Computed values

According to vdW-DF-cx, a slab model of the (100) surface of Rb2CdF2Cl2 (≈9-Å-thick layer with the outermost Cd substituted by Cu, indices in the ordered crystal's lattice basis) has a magnetic moment per atom of 0.01 μB per atom.
At the r²SCAN level, the (110) facet of CrZn4 (I4/m, tetragonal) (8.4 Å slab) shows a magnetic moment per atom of 0.72 μB per atom.
At the optPBE-vdW level, SrFe2ZrO6 (Pmn2_1, orthorhombic) (remark: not the ground state) shows a magnetic moment per atom of 0.59 μB per atom.
According to PBEsol, a slab model of the (001) surface of TaNb11 (approximately 15 Å thick, with Cr on the outermost Nb sites) has a magnetic moment per atom of 0.40 μB per atom.
According to PBEsol, the (100) facet of α-Sr2VO4 (9.4 Å slab) has a magnetic moment per atom of 0.12 μB per atom.
According to r2SCAN+rVV10, the (10-10) surface of MgFe2 (P63/mmc) (12.4 Å film) has a magnetic moment per atom of 1.72 μB per atom.
According to PBEsol, the (11-20) facet of Mn3N (P-6m2, hexagonal) (3.8 Å slab) (remark: doubtful) has a magnetic moment per atom of 1.12 μB per atom.
At the r²SCAN level, the (100) surface of K3NiO2 (P42/mnm) (6.0 Å film) shows a magnetic moment per atom of 0.17 μB per atom.
According to SOGGA, the (110) facet of Co2Pt2Cu (Imm2, orthorhombic) (6.4 Å slab) has a magnetic moment per atom of 0.88 μB per atom.
At the LDA level, MnFe2CoPt2 (P4mm, tetragonal) (remark: doubtful) shows a magnetic moment per atom of 0.82 μB per atom.
According to PBEsol+SOC, the (111) facet of fluorite-type NpH2 (14.8 Å slab) (remark: not the ground state; doubtful: differences from other cells or methods may come from unequal k-meshes, smearings or other settings) has a magnetic moment per atom of 1.17 μB per atom.
According to r²SCAN, a slab model of the (11-20) surface of Ti2GaN (≈9-Å-thick layer with the outermost Ti substituted by Zr, indices in the ordered crystal's lattice basis) has a magnetic moment per atom of 0.06 μB per atom.
At the r²SCAN level, the (110) surface of FePt4 (I4/m) (13.0 Å film) shows a magnetic moment per atom of 0.99 μB per atom.
At the HSE06 level, the (010) facet of NaMn3O6 (C2/m, monoclinic) (8.4 Å slab) shows a magnetic moment per atom of 1.00 μB per atom.
According to r²SCAN, GdVO4 (I4_1/amd, tetragonal) has a magnetic moment per atom of 1.17 μB per atom.
At the PBEsol level, the (11-20) facet of MnCuGa (P-6m2, hexagonal) (4.1 Å slab) shows a magnetic moment per atom of 1.12 μB per atom.
According to LDA, a slab model of the (001) surface of RaCrS2 (~9 Å thick, indexed on the ordered crystal's axes) has a magnetic moment per atom of 0.97 μB per atom.
According to PBEsol, Ni2MnIn (Fm-3m, cubic) has a magnetic moment per atom of 1.03 μB per atom. Experimentally, Ni2MnIn (Fm-3m) has a saturation moment per atom of 1.1 μB (powder, ground-state spontaneous magnetisation).
According to HSE06, the (11-20) facet of Fe2Co3Pd3 (P3m1, trigonal) (5.3 Å slab) has a magnetic moment per atom of 1.69 μB per atom.
At the PBEsol+SOC level, the (100) surface of UPS (P4/nmm) (3.7 Å film) shows a magnetic moment per atom of 0.79 μB per atom.
At the HSE12s level, Co2Pd2Ni (R3m, rhombohedral) (remark: doubtful: the run may have ended in a false, metastable or unconverged electronic or spin state) shows a magnetic moment per atom of 1.19 μB per atom.
At the PBEsol level, HfU3N4 (Pm-3m, cubic) shows a magnetic moment per atom of 0.33 μB per atom.
At the vdW-DF-C09 level, the (001) surface of CrCoP (Pnma) (9.9 Å film) shows a magnetic moment per atom of 0.56 μB per atom.
At the HSE06 level, the (11-20) facet of MnRh3Ga2 (P-3m1, trigonal) (8.5 Å slab) shows a magnetic moment per atom of 0.83 μB per atom.